Computed values

According to DFT-PBEsol, tetragonal ordered In0.5Ga0.25Al0.25P in I-4, tetragonal has a volume of 23 Å³/atom.

When unstrained InTe (Fm-3m) is measured, the volume is 29.22 Å³/atom (diffraction). At the rev-vdW-DF2 level, rhombohedral InTe in R-3m, rhombohedral (-2.4% biaxial strain in the (0001) plane) shows a volume of 35 Å³/atom.

At the DFT (r2SCAN) level, trigonal CaIn2Ge2 in P-3m1, trigonal (remark: doubtful) shows a resistivity from phonons at 300 K (in the basal plane) of 50.29 μΩ cm, a resistivity from phonons at 300 K (along c) of 110.3 μΩ cm, an electron-phonon coupling constant λ of 0.178 and an electrons' mean free path at 300 K of 18.93 nm.

According to PBEsol+SOC, hexagonal AuZn5 in P-62m, hexagonal (-1.5% biaxial strain in the (0001) plane, other dimensions held) has a density of states within about 0.2 eV of the Fermi level of 0.180 states/eV per atom.

According to PET-MAD-S 1.6 (machine-learned potential), YSeF in P-6m2 has an energy of formation of -3.2 eV/atom.

At the PET-MAD-S 1.6 (machine-learned potential) level, trigonal Mg2CdO3 in P-3m1, trigonal shows a mean lattice thermal conductivity at 300 K of 9.268 W/(m K), a lattice thermal conductivity across the c axis at 300 K of 10.29 W/(m K), a lattice thermal conductivity along the c axis at 300 K of 7.232 W/(m K) and a mean lattice thermal conductivity at 300 K with a single isotope of each element of 9.549 W/(m K).

In the lab, Fe0.25Ni0.75 (Pm-3m) shows a saturation moment per atom of 1.22 μB (single crystal, 300 K, atomically ordered, volume magnetization). At the DFT (r2SCAN) level, Ni3Fe in I4/mmm shows a net moment of 1.3 μB/atom.

At the DFT-PBEsol level, tetragonal Y2O2Te in I4/mmm, tetragonal (-1.6% biaxial strain in the (110) plane) shows a calculated smallest direct gap of 2.167 eV.

According to DFT (r2SCAN), monoclinic ScLaO3 in C2/c, monoclinic has a transverse speed of sound in a polycrystal of 3.736 km/s and an elastic Debye temperature of 523.0 K.

According to optB88-vdW, monoclinic Zr6Al2GaC3 in C2/m, monoclinic (-3% biaxial strain in the (001) plane) has a density of states within about 0.4 eV of the Fermi level of 0.449 states/eV per atom.

At the DFT (LDA) level, orthorhombic Ru2RhAl3 in Cmmm, orthorhombic shows a density of states within about 0.2 eV of the Fermi level of 0.664 states/eV per atom.

According to r2SCAN+D3(BJ), tetragonal Cu4As in I4/m, tetragonal has an energy of formation of 0.0 eV/atom.

According to MACE-MPA-0 (machine-learned potential), Rb3KCu4O4 in Imm2 has a bulk modulus of 27 GPa.

According to hybrid DFT (HSE06), monoclinic Au2AgSn in Pm, monoclinic (remark: doubtful: it includes the strain energy of another functional's geometry) has an energy of formation of 0.0 eV/atom.

At the hybrid DFT (HSE06) level, tetragonal CuHg2GaS4 in I-4, tetragonal shows a mean electron mass of 0.11 m_e.

According to MGGAC, rhombohedral AuGaSSe in R3m, rhombohedral (on the lattice of InGaSSe) has a density of states within about 0.2 eV of the Fermi level of 0.575 states/eV per atom.

Experimentally, MnGe (P213) has a saturation moment per atom of 0.95 μB (B20, in a saturating field, 5 K, approximate; field-induced technical saturation above about 13 T, helimagnet, magnetization curves). At the DFT (LDA) level, B20-type MnGe shows a net moment of 1.1 μB/atom.

At the HISS level, trigonal TiWTaC3 in P3m1, trigonal shows a volume of 10 Å³/atom.

According to DFT-PBEsol, Zr2Ni2Ga in Cmmm has an energy of formation of -0.6 eV/atom.

At the DFT (r2SCAN) level, tetragonal Cs2YbCl4 in I4/mmm, tetragonal (remark: without LO-TO splitting) shows a top optical phonon of 247 cm-1.

According to PET-OMat-S (machine-learned potential), monoclinic AlB5P5As in Pm, monoclinic (-1% uniaxial strain along [010]) has an energy relative to the unstrained cell of 0.965 meV/atom and a uniaxial stress, positive in tension of -2.265 GPa.

At the PET-MAD-S 1.6 (machine-learned potential) level, trigonal Zr4Ga2CN in P-3m1, trigonal shows a lowest optical phonon at the zone centre (negative if imaginary) of 72.87 cm⁻¹.

According to DFT-PBEsol, rhombohedral ordered Mg0.5Cd0.25Zn0.25O in R3m, rhombohedral has a mean electron mass of 0.25 m_e.

According to PET-OMat-S (machine-learned potential), tetragonal Al2BP3 in I-4m2, tetragonal has a volume of 18 Å³/atom.

At the PET-OMAD-S (machine-learned potential) level, Ga3Al4P3As4 in R3m shows a bulk modulus of 72 GPa.

At the SevenNet-0 (machine-learned potential) level, Cu2Al2S2TeSe in P1 shows a volume of 22 Å³/atom.

According to hybrid DFT (HSE06), tetragonal In3Ir2Ag in P4/mmm, tetragonal has a volume of 18 Å³/atom.

At the r2SCAN+D3(BJ)-ATM level, Ca3AsF3 in P21/m shows a mean electron mass of 0.52 m_e.

At the mBJ level, orthorhombic ordered Zn0.25Hg0.75Se in Amm2, orthorhombic shows a calculated band gap of 0.5 eV.

At the evGW0@PBEsol level, monoclinic Ga2S2Te in Cc, monoclinic (-1.5% uniaxial strain along [100]) shows a calculated band gap of 2.9 eV.

At the DFT-PBEsol level, monoclinic HfZr2N in C2, monoclinic (-1% uniaxial strain along [100]) shows a density of states within about 0.2 eV of the Fermi level of 0.597 states/eV per atom, an energy relative to the unstrained cell of 0.945 meV/atom and a uniaxial stress, positive in tension of -1.696 GPa.

According to DFT-PBEsol, orthorhombic CuCN2 in Cmcm, orthorhombic has an energy of formation of 0.4 eV/atom.